Calculated properties

In2AlAsSb2 (P3m1) by hybrid DFT (HSE06) -> calculated E<sub>LUMO</sub> − E<sub>HOMO</sub> 0.086 eV
YTeBr (Pmmn), sheet, 1 layer by HSE06+D3 -> average nearest-neighbor distance 2.890 Å, z<sub>max</sub> − z<sub>min</sub> of the atomic positions 6.143 Å, lattice constant a 4.221 Å, unit cell dimension b 6.084 Å
Ti<sub>6</sub>Al<sub>2</sub>O, thin (0001)-oriented layer, thickness ≈ 9 Å, indices referred to the ordered cell, Sn substituted for the outermost Ti by PBEsol+DMFT -> largest long-lived d-shell local moment in the paramagnetic state 0.184 μ_B, largest instantaneous d-shell moment m<sub>inst</sub> 1.608 μ_B, quasiparticle mass renormalisation 1.153
HgZn<sub>2</sub>S<sub>3</sub> (11-20) surface (R3m), thickness t = 5.8 Å by WC (remark: doubtful: it includes the strain energy of another functional's geometry) -> specific surface energy 0.44 J/m²
GeSi<sub>6</sub>C (Pmm2), silicon-site arsenic (site 1 of 6), on 1 of 48 sublattice sites by r2SCAN+SOC -> D(E) averaged from about 0.4 eV below to about 0.4 eV above E<sub>F</sub> 0.095 states/eV per atom
Ba<sub>2</sub>SiSe<sub>3</sub>S<sub>2</sub> (Cm) by MACE-MPA-0 (machine-learned potential) -> bulk modulus B 24 GPa
W<sub>3</sub>Pd<sub>13</sub> (Amm2), tungsten-site hafnium (next to 11 Pd and 1 W), on 1 of 6 sublattice sites by hybrid DFT (HSE06) -> D(E) averaged from about 0.4 eV below to about 0.4 eV above E<sub>F</sub> 0.481 states/eV per atom
LaRh<sub>6</sub>In<sub>5</sub> (Cmmm), neutral rhodium-site vacancy (13-fold site), vs. pure elements, 36 atoms/cell by DFT (r2SCAN) -> formation enthalpy 0.65 eV
CaLaPt<sub>4</sub> (F-43m), neutral platinum-site vacancy, 24 atoms per supercell by DFT (r2SCAN) -> D(E) averaged from about 0.4 eV below to about 0.4 eV above E<sub>F</sub> 0.561 states/eV per atom
CsCl-type YIn by DFT (r2SCAN) -> lattice constant a 3.754 Å [expt.: a = 3.81 Å (diffraction)]
BaCa<sub>2</sub>La<sub>3</sub>Ge<sub>3</sub>Sn<sub>3</sub> (C2) by DFT (r2SCAN) -> mean separation ⟨d⟩ between calcium and its 7 closest neighbors 3.305 Å, mean separation ⟨d⟩ between barium and its 7 closest neighbors 3.408 Å
LiOsF<sub>6</sub> (R-3), fluorine-site chlorine, dopant: Cl, 16.7% by r2SCAN+rVV10 -> net spin magnetization integrated over the cell 3 μ_B, maximum site-projected spin moment 2.225 μ_B
Cr<sub>2</sub>Rh<sub>5</sub> (C2/c) by DFT (r2SCAN) -> closest atom–atom distance 2.501 Å
Mn<sub>2</sub>FeSi (I4/mmm) by DFT (r2SCAN) (remark: doubtful: the cell may not be fully relaxed) -> maximum site-projected spin moment 3.176 μ_B
Hf<sub>3</sub>Si<sub>3</sub>N<sub>8</sub> (C2), neutral nitrogen-site vacancy (site 3 of 4), 28 atoms per supercell by DFT (r2SCAN) -> net spin magnetization integrated over the cell 0.999 μ_B, maximum site-projected spin moment 0.302 μ_B
Y<sub>2</sub>Cu<sub>3</sub>Zn<sub>4</sub>Al (P-4m2), aluminum-site lead, on 1 of 4 sublattice sites by hybrid DFT (HSE06) -> ΔE<sub>sub</sub> 0.60 eV